Crystal & Symmetry & Case & Functional & Remark & Result & experimental value \\
\hline
Pb$_{4}$CdTe$_{2}$Se$_{3}$ & Cm, #8 & - & GGA-PBEsol & - & highest Γ-point phonon frequency of the simulation cell 135.9 cm⁻¹ & - \\
Na$_{3}$AsS$_{4}$ & I-43m, #217 & - & LDA & - & volume 20.3 Å^3/atom & - \\
Sc$_{2}$InN$_{3}$ & P-3m1, #164 & -3.6% biaxial strain in the (0001) plane & GGA-PBEsol & - & E$_{strained}$ − E$_{unstrained}$ 47.51 meV/atom; average in-plane stress (tensile positive) -19.01 GPa & - \\
4H-ZnS & - & +1% uniaxial strain along [11-20] & GGA-PBEsol & without LO-TO splitting & highest phonon wavenumber at q = 0 (without LO–TO splitting) 336 cm⁻¹ & unstrained ZnS (F-43m): highest zone-centre phonon 278 cm⁻¹ (at 16 K, by Raman scattering) \\
Cs$_{2}$KLa$_{3}$Te$_{6}$ & C2/m, #12 & - & r²SCAN & - & crystal density 4.822 g/cc; average nearest-neighbor distance ⟨d$_{NN}$⟩ 3.379 Å; unit-cell parameter a 8.242 Å; b 14.27 Å; lattice parameter c 9.131 Å; conventional unit cell angle β 107.5 degrees & - \\
La$_{2}$InSi & Amm2, #38 & - & GGA-PBEsol & - & K$_{0}$ 59 GPa & - \\
Zr$_{3}$Cd$_{3}$Cu$_{2}$ & P-62m, #189 & - & WC & - & computed E$_{gap}$ 0.00 eV & - \\
SrMgO$_{2}$ & P4/nmm, #129 & - & DD-r2SCANH & - & computed direct gap E$_{g}$,dir 6.528 eV & - \\
Ba$_{2}$CaO$_{3}$ & Immm, #71 & - & r2SCAN+D4 & - & formation energy from the elements -2.91 eV per atom & - \\
RbMgP & P4/nmm, #129 & - & GGA-PBEsol & - & reciprocal of the direction-averaged inverse hole effective mass 0.705 m0; G$_{VRH}$ 19.61 GPa; Hill Young's modulus E$_{H}$ 47.75 GPa; single-crystal elastic constant C11 72.73 GPa; single-crystal elastic constant C12 9.10 GPa & - \\
Mg$_{2}$PtZn & P6$_{3}$/mmc, #194 & - & HISS & - & computed E$_{gap}$ 0.00 eV & - \\
SrLaZn2Ga2 & P-3m1 & - & TM & doubtful: it includes the strain energy of another functional's geometry & formation energy from the elements -0.45 eV per atom & - \\
MgLaCuP$_{2}$ & P3m1, #156 & - & PBE0 & - & computed direct gap E$_{g}$,dir 2.505 eV & - \\
AuBiW$_{2}$O$_{8}$ & I-4, #82 & - & r²SCAN & - & ε$_{s}$ 47.5 & - \\
ordered In$_{0.2}$Ga$_{0.4}$Al$_{0.4}$P & Imm2, #44 & - & MS-PBEl & - & volume 21.7 Å^3/atom & - \\
Ba$_{2}$MgCu & R3m, #160 & - & GGA-PBEsol & - & bulk resistivity × MFP, directional mean 21.18 10⁻¹⁶ Ω m²; ρλ perpendicular to the c-axis 18.57 10⁻¹⁶ Ω m²; ρ$_{0λ}$ along c 29.48 10⁻¹⁶ Ω m²; Hill-averaged Poisson ratio 0.366; longitudinal wave velocity of the polycrystalline aggregate 2.206 km/s; S-wave velocity of the polycrystalline material 1.014 km/s & - \\
Sc$_{3}$ZnO & P6$_{3}$/m, #176 & - & GGA-PBEsol & - & single-crystal elastic constant C33 194.9 GPa; single-crystal elastic constant C44 34.84 GPa; Hill-averaged Poisson ratio 0.261; longitudinal wave velocity of the polycrystalline aggregate 6.082 km/s; S-wave velocity of the polycrystalline material 3.460 km/s; Debye temperature derived from elastic moduli 451.6 K & - \\
In6AlSb7 & R3m & - & GGA-PBEsol & - & lowest ω$_{opt}$(Γ) (< 0 if imaginary) 20.13 cm⁻¹; average κ$_{L}$ at 300 K 8.793 W/mK; lattice thermal conductivity perpendicular to the c axis at 300 K 9.451 W/mK; lattice thermal conductivity in the c direction at 300 K 7.478 W/mK; isotopically pure lattice thermal conductivity κ$_{pure}$ at 300 K, averaged over x, y and z 8.843 W/mK & - \\
LiAuH$_{2}$ & R-3m, #166 & - & r2SCAN50 & - & volume 10.9 Å^3/atom & - \\
zincblende BP & F-43m, #216 & +2% uniaxial strain along [110] & GFN1-xTB (tight binding) & - & volume 12.1 Å^3/atom & unstrained BP (F-43m): volume 11.77 Å³/atom (diffraction) \\
RbIF$_{2}$ & C2/m, #12 & - & HSE06 & - & computed E$_{gap}$ 3.40 eV & - \\
SiO$_{2}$ & I-4, #82 & - & PET-MAD-S 1.6+D3(BJ) (machine-learned potential) & - & volume 15.5 Å^3/atom & SiO2 (P3221): volume 12.56 Å³/atom (diffraction) \\
TiPtAl & P6$_{3}$/mmc, #194 & +2.4% uniaxial strain along [11-20] & r²SCAN & - & electronic DOS in a window of about ±0.2 eV centered on the Fermi energy 0.615 states/eV per atom; E$_{strained}$ − E$_{unstrained}$ 6.117 meV/atom; uniaxial stress (+ tensile, − compressive) 5.260 GPa & - \\
HfNi$_{4}$Al$_{3}$ & P4/mmm, #123 & - & GGA-PBEsol & - & lowest ω$_{opt}$(Γ) (< 0 if imaginary) 102.1 cm⁻¹; basal-plane resistivity due to electron-phonon scattering at 300 K 21.40 μΩ-cm; c-axis resistivity due to electron-phonon scattering at 300 K 22.62 μΩ-cm; electron-phonon coupling parameter 0.417; electron mean free path (EMFP) at 300 K 5.433 nm & - \\